First-principles data

rhombohedral SnGeO₃ (space group R32) by MACE-MPA-0+D3(BJ) (machine-learned potential) (remark: without LO-TO splitting) → highest phonon wavenumber at q = 0 (without LO–TO splitting) 566 cm-1
CsCl-type ruthenium monoaluminide, +3% biaxial strain in the (001) plane, other dimensions held by CHGNet 0.3.0 (machine-learned potential) (remark: without LO-TO splitting) → highest phonon wavenumber at q = 0 (without LO–TO splitting) 128 cm-1
rock-salt scandium(III) nitride, +1.5% uniaxial strain along [001], other dimensions held by DFT (PBEsol) (remark: without LO-TO splitting) → highest phonon wavenumber at q = 0 (without LO–TO splitting) 306 cm-1; vs expt.: ScN (Fm-3m): highest zone-centre phonon = 340.7 cm⁻¹ (film, spectroscopic ellipsometry)
zinc monoxide (ZnO), -2% uniaxial strain along [11-20] by Tersoff (force field) (remark: without LO-TO splitting) → highest phonon wavenumber at q = 0 (without LO–TO splitting) 673 cm-1; vs expt.: ZnO (P63mc): highest zone-centre phonon = 552 cm⁻¹ (the silent B1 mode, at 10 K, by inelastic neutron scattering, on a single crystal)
monoclinic indium(II) sulfide (InS) (space group C2/m), -0.5% biaxial strain in the (001) plane by revPBE+D3(BJ) (remark: without LO-TO splitting) → highest phonon wavenumber at q = 0 (without LO–TO splitting) 300 cm-1; vs expt.: unstrained InS (Pnnm): highest zone-centre phonon = 317.6 cm⁻¹ (single crystal, 300 K, Raman scattering)
orthorhombic ordered WS₁.₅Se₀.₅ (space group Pmm2), +2% uniaxial strain along [001], other dimensions held by PET-OMAD-S+D3(BJ) (machine-learned potential) (remark: without LO-TO splitting) → highest phonon wavenumber at q = 0 (without LO–TO splitting) 424 cm-1
hexagonal TiBi (space group P6₃/mmc) by DFT (PBEsol) (remark: without LO-TO splitting) → highest phonon wavenumber at q = 0 (without LO–TO splitting) 227 cm-1
tetragonal Cs₃Rb₂Br₂I₃ (space group I4/mmm) by DFT (PBEsol) (remark: without LO-TO splitting) → highest phonon wavenumber at q = 0 (without LO–TO splitting) 87 cm-1
KScSn2O6 (space group P4/mmm) by SevenNet-l3i5 (machine-learned potential) (remark: without LO-TO splitting) → highest phonon wavenumber at q = 0 (without LO–TO splitting) 822 cm-1
fluorite ceric oxide, -2% uniaxial strain along [110] by PBE+D3(BJ) (remark: without LO-TO splitting) → highest phonon wavenumber at q = 0 (without LO–TO splitting) 425 cm-1; vs expt.: unstrained CeO2 (cubic fluorite, Fm-3m): highest zone-centre phonon = 462 cm⁻¹ (powder, Raman spectroscopy)
monoclinic molybdenum triselenide (MoSe₃) (space group P2₁/m) by rVV10 (remark: without LO-TO splitting) → highest phonon wavenumber at q = 0 (without LO–TO splitting) 350 cm-1
rhombohedral double perovskite Ba₂BiTaO₆, +1.6% biaxial strain in the (0001) plane, other dimensions held by DFT (PBEsol) (remark: without LO-TO splitting) → highest phonon wavenumber at q = 0 (without LO–TO splitting) 731 cm-1